First-principles data

GGA-PBEsol run on CrCoGe (P63/mmc) finished: a = 4.046 angstrom, c = 4.999 angstrom, volumetric mass density = 8.601 g/cc, mean nearest-neighbour (NN) spacing = 2.391 angstrom, mean separation ⟨d⟩ between germanium and its 11 closest neighbors = 2.537 angstrom; vs experimental value: a = 4.092, c = 5.145 Å (300 K, diffraction)
r²SCAN run on NbPtSi (Pnma, #62) finished: a = 6.465 angstrom, cell length b = 3.818 angstrom, c = 7.385 angstrom, volumetric mass density = 11.52 g/cc, mean nearest-neighbour (NN) spacing = 2.486 angstrom, mean separation ⟨d⟩ between platinum and its 4 closest neighbors = 2.442 angstrom; vs experimental value: a = 6.411, b = 3.817, c = 7.356 Å (powder XRD, on the paper's own axes)
r²SCAN run on Pd2AuZn (P4/mmm, #123) finished: a = 4.110 angstrom, c = 3.609 angstrom, volumetric mass density = 12.94 g/cc, mean nearest-neighbour (NN) spacing = 2.735 angstrom, mean separation ⟨d⟩ between palladium and its 12 closest neighbors = 2.792 angstrom
GGA-PBEsol run on Nd2InTl (P4/mmm) finished: a = 3.835 angstrom, c = 7.667 angstrom, volumetric mass density = 8.949 g/cc, mean nearest-neighbour (NN) spacing = 3.317 angstrom, mean separation ⟨d⟩ between thallium and its 8 closest neighbors = 3.328 angstrom
r²SCAN run on Ga2PAs (Cm, #8) finished: a = 14.58 angstrom, cell length b = 3.918 angstrom, c = 6.781 angstrom, volumetric mass density = 4.748 g/cc, mean nearest-neighbour (NN) spacing = 2.385 angstrom, ∠(a, c) of the conventional cell = 117.7 °
r²SCAN run on Co2Al2Ge (P-3m1, #164) finished: a = 3.942 angstrom, c = 4.903 angstrom, volumetric mass density = 6.152 g/cc, mean nearest-neighbour (NN) spacing = 2.407 angstrom, mean separation ⟨d⟩ between germanium and its 6 closest neighbors = 2.380 angstrom
r²SCAN run on Ta4InGa (C2/m, #12) finished: a = 9.663 angstrom, cell length b = 3.415 angstrom, c = 7.046 angstrom, volumetric mass density = 13.92 g/cc, mean nearest-neighbour (NN) spacing = 2.831 angstrom, ∠(a, c) of the conventional cell = 111.3 °
r²SCAN run on PtSi2 (Fm-3m) finished: a = 5.765 angstrom, volumetric mass density = 8.711 g/cc, mean nearest-neighbour (NN) spacing = 2.496 angstrom, mean separation ⟨d⟩ between silicon and its 4 closest neighbors = 2.496 angstrom